Computed values

| Crystal | Space group | System | Functional | Remark | Result | experiment |
|---|---|---|---|---|---|---|
| Cs2InSb | No. 11 | uniaxial [010] strain of +1%, laterally clamped | AM05 | doubtful | electron effective mass 0.61 mₑ | - |
| Cu3PSe4 | I-42m | - | r²SCAN | - | cell volume per atom 20.5 Å³ per atom | Cu3PSe4 (Pmn21): volume 20.45 Å³/atom (diffraction) |
| WCoSi | No. 216 | - | r²SCAN | without LO-TO splitting | ω_max(Γ) 334 cm-1 | - |
| Sc2TiZnN | No. 123 | -3% uniaxial deformation along [001] | PET-OMat-S (machine-learned potential) | - | cell volume per atom 15.7 Å³ per atom | - |